First-principles data

indium selenide (In2Se) (P-3m1, no. 164) by optB86b-vdW -> mass density 6.16 g/cm^3, decomposition energy ΔEd (compound minus competing phases) 10 meV per atom, N(EF) 0.29 per eV per atom; vs experiment: In2Se (phase not stated): density = 6.17 g/cm³
trirutile O6Ta2V by derived from displacements and Berry phases for the dielectric response (r²SCAN+U) -> mean polar phonon frequency 256 1/cm
CdSSe2Si (C222_1, no. 20), bands: hse06, direction: fastest, kelvin: 300, field: 100, length: 50, height: 0.22 by ensemble Monte Carlo (on r²SCAN's valleys corrected by HSE06, with an input set by hand) (remark: with an input chosen by hand) -> electron ⟨v⟩ over the first 50 nm travelled at F = 100 kV/cm 0.83 10⁷ cm/s, longitudinal electron mobility (∥ E, Monte Carlo) 270 cm2/V·s
BiScO3 (R3c) by HSEsol -> calculated minimum direct band gap 4.36 eV, mass density 7.47 g/cm^3, decomposition energy ΔEd (compound minus competing phases) 29 meV per atom
scandium copper germanide (ScCuGe) (F-43m, no. 216) by r²SCAN -> shear modulus μ 64 GPa, E-modulus 161 GPa
As2Ba3Sb2 (Fdd2, no. 43) by r²SCAN+rVV10 -> formation energy -1.13 eV/atom
rock-salt GeSe(111) surface (Fm-3m, no. 225) by r²SCAN (remark: perhaps lowered by a distortion) -> specific surface energy 0.19 J m⁻²
magnesium aluminum selenide (MgAl2Se4) (I-4, no. 82), bands: r2scan, direction: fastest, kelvin: 300, field: 100, length: 50 by Monte Carlo on r²SCAN's valleys -> electron peak velocity v_peak 1.16 10⁷ cm/s, E-field to attain 90% of max. electron velocity 120 kV/cm, electron drift velocity reduction from E_peak to 2E_peak 18 %, electron drift velocity at 100 kV/cm 0.98 10⁷ cm/s, average electron energy at 100 kV/cm 0.079 eV, electron ⟨v⟩ over the first 50 nm travelled at F = 100 kV/cm 0.94 10⁷ cm/s
bismuth magnesium indium telluride (BiMg2InTe2) (P3m1, no. 156) by r²SCAN+rVV10 -> formation energy -0.65 eV/atom
AlAs2IRb2Zn (I-4m2, no. 119), temperature: 300 by r²SCAN -> lattice thermal conductivity along [001] at 300 K obtained by solving the BTE with r2SCAN force constants 0.61 W m-1 K-1
pyrite-type N2Sn by r²SCAN -> magnetic moment per atom 0.00 μB/atom
Gd2Si3O9 (P63/mcm) by HSE06, on the structure from r²SCAN -> electronic dielectric constant 2.82
La2O2Te(001) surface (I4/mmm, no. 139) by r²SCAN -> specific surface energy 0.70 J m⁻²
tantalum oxide (TaO) (Pm-3m, no. 221) by PBEsol -> shear modulus μ 180 GPa, E-modulus 447 GPa
barium cobalt osmium oxide (Ba4CoOs2O12) (R-3m, no. 166) by r²SCAN (remark: the magnetic order is undecided) -> magnetic moment per atom 0.00 μB/atom
GeKSb (R-3m, no. 166) by r²SCAN+rVV10 -> mass density 4.10 g/cm^3, decomposition energy ΔEd (compound minus competing phases) 38 meV per atom, atomisation energy per atom 2.93 eV/atom
O5Si2Zn (Pnnm, no. 58) by r²SCAN -> cell volume per atom 10.9 A^3/atom
niobium molybdenum selenide (Nb2MoSe) (P4mm, no. 99) by r²SCAN -> relative spread of the superconducting gap over the Fermi surface (r2SCAN, with any SOC correction) 83 %, London magnetic penetration depth of the defect-free crystal (r2SCAN plus any SOC correction) 96 nm, ξ_clean (r²SCAN, incl. spin-orbit coupling correction, if any) 20 nm, λep⟨(ħω)²⟩ in r²SCAN, including any correction for spin–orbit coupling 288 meV², ω_log (r2SCAN, with any SOC correction) 14.1 meV
Li3Rh2Ge (P-3m1) by r²SCAN -> shear modulus μ 42 GPa, E-modulus 108 GPa
yttrium oxide (Y2O3) (R-3c, no. 167), temperature: 300, grain: 20 by r²SCAN -> lattice thermal conductivity along [001] at 300 K obtained by solving the BTE with r2SCAN force constants 12.60 W m-1 K-1; vs experiment: Y2O3 (Ia-3): thermal conductivity = 14.8 W/(m K) (polycrystal, 99.99% dense, 295 K, laser flash)
SrAcGaTiO6 (P4/nmm), (102) surface by r²SCAN -> specific surface energy 1.32 J m⁻²
zirconium tin oxide (ZrSn3O8) (Pmmm, no. 47) by r²SCAN -> formation energy -2.31 eV/atom
Ba-Au-Al compound Ba3Au4Al4 (Immm, no. 71), (001) face by r²SCAN -> specific surface energy 0.75 J m⁻²
SSe8 (C2, no. 5) by r²SCAN+rVV10 -> formation energy 0.01 eV/atom
lead selenide (PbSe2) (I4/mcm, no. 140) by r²SCAN+rVV10 -> cell volume per atom 26.8 A^3/atom
O12Sc2Si3Sr3 (Ia-3d, no. 230) by r²SCAN0 -> magnetic moment per atom 0.00 μB/atom
scandium vanadium cobalt boride (ScVCoB6) (P2/m, no. 10) by r²SCAN -> bulk elastic modulus 253 GPa
ordered Mg0.5Cd0.5Cl2 (R-3m, no. 166), temperature: 300 by r²SCAN+rVV10 -> lattice thermal conductivity along the most conductive direction at 300 K (BTE, r2SCAN) 4.94 W m-1 K-1, isotope-pure κph at T = 300 K, averaged over directions (BTE, r2SCAN) 3.55 W m-1 K-1, four-phonon contribution to the total scattering rate of heat-carrying phonons at 300 K (BTE, r2SCAN) 10.0 %, phonon mean-free-path at a normalised accumulated thermal conductivity of 0.5 at 300 K (Peierls–Boltzmann equation, r²SCAN) 11.0 nm, lattice contribution to the thermal conductivity along a at 300 K (Boltzmann transport, r2SCAN functional) 4.94 W m-1 K-1, component of the lattice thermal conductivity tensor along b at 300 K (DFT-r2SCAN, BTE) 4.94 W m-1 K-1
calcium copper oxide (CaCu3O4) (Pm-3n, no. 223) by r²SCAN+U -> mass density 5.71 g/cm^3, decomposition energy ΔEd (compound minus competing phases) -10 meV per atom
AsSSc (P4/nmm, no. 129) by r²SCAN -> cell volume per atom 19.9 A^3/atom
FeO4Sb (Pbcn, no. 60) by r²SCAN+U -> magnetic moment per atom 0.00 μB/atom
thorium telluride (ThTe) (Fm-3m, no. 225) by r²SCAN+rVV10 -> width of the spectral range with hyperbolic behavior 0.00 eV, C* (CIE L*C*h) 17, L* 69, a* 16, CIE 1976 colour parameter b* 6, lowest of the three principal plasma energies 5.30 eV